When Sb2S3 (Pnma) is measured, the band gap is 1.62 eV. We ran HLE17 on diantimony trisulfide (Sb2S3) [P21/c] and found that its calculated E_g is 1.99 eV. We ran HSE on Si7Sn [I-42m] and found that its calculated E_g is 1.02 eV. When SnSeTe [P-3m1] (biaxially strained by +3% in the (0001) plane, cell otherwise fixed) is calculated with v2-sregTM, the calculated E_g is 0.00 eV. We ran HSE on Cu4NiAl [P4/mmm] and found that its calculated E_g is 0.00 eV. When Ag5Cd [F-43m] is calculated with PBEsol+SOC, the calculated E_g is 0.00 eV. We ran HSE on CdPb2S2Se [P1] and found that its calculated E_g is 1.50 eV. When MgCd4Te5 [I-4m2] is calculated with HSE (remark: doubtful: differences from other cells or methods may come from unequal k-meshes, smearings or other settings), the calculated E_g is 1.81 eV. When OsRbCsO2F4 [Cm] (+1.5% biaxial strain parallel to (001)) is calculated with B1WC, the calculated E_g is 2.94 eV. When SnSiC [Imm2] (at the lattice parameters of GeSiC) is calculated with vdW-DF-cx, the calculated E_g is 0.00 eV. We ran PBE0-1/3 on ZnCd3Te4 [Amm2] (+3% [100] uniaxial strain) and found that its calculated E_g is 2.68 eV. We ran r2SCANh on Mg4Hg2SeTe5 [P3m1] (+1.6% strain along the [11-20] axis, no transverse cell relaxation) and found that its calculated E_g is 0.72 eV. When ZnSrLiF6 [P312] (+1.5% biaxial strain parallel to (0001)) is calculated with HSE, the calculated E_g is 0.00 eV. We ran HSE on Pd3Ge [Pm-3m] (at the lattice parameters of Pd3Sn) and found that its calculated E_g is 0.00 eV. We ran HSE on SnGe5S2Te4 [Cm] (-2% [100] uniaxial strain) (remark: doubtful: the cells may differ in a second way, such as a distortion that only some of them made, so their differences needn't come from the stated change) and found that its calculated E_g is 0.51 eV. Measurements on ZnSnO3 (R-3) find a band gap of 3.7 eV (powder, optical absorption). When ilmenite-type ZnSnO3 [R-3] is calculated with GAM, the calculated E_g is 1.53 eV. When In4AgNi [P4/mmm] (external pressure of 1.5 GPa) is calculated with HISS, the calculated E_g is 0.00 eV. When Tl2MgSiTe4 [I-42m] (+3% strain along the [100] axis, no transverse cell relaxation) is calculated with DD-r2SCANH, the calculated E_g is 1.49 eV. We ran DD-PBE0 on AgCaSeBr [R-3m] and found that its calculated E_g is 3.04 eV. In the lab, Cu2BaS2 (α, Pnma) shows a band gap of 2.3 eV. When Cu2BaS2 [I41/amd] is calculated with HSE, the calculated E_g is 2.71 eV. We ran DFT-LDA on CaBa [Cmmm] and found that its calculated E_g is 0.00 eV. When GaTi2N [R-3m] (shear strain of +1.5% between the [1-100] and [0001] directions) is calculated with AM05, the calculated E_g is 0.00 eV. We ran HSE on CuNiY2C [P4/mmm] and found that its calculated E_g is 0.00 eV. When CdS (greenockite, P63mc) is measured, the band gap is 2.4 eV. When cadmium monosulfide (CdS) [P3121] is calculated with HSE (remark: doubtful: the result may owe much to the strain of another method's geometry), the calculated E_g is 1.60 eV. We ran DD-r2SCANH on Al4GaN5 [I4/m] (+1.5% [001] uniaxial strain) and found that its calculated E_g is 5.31 eV.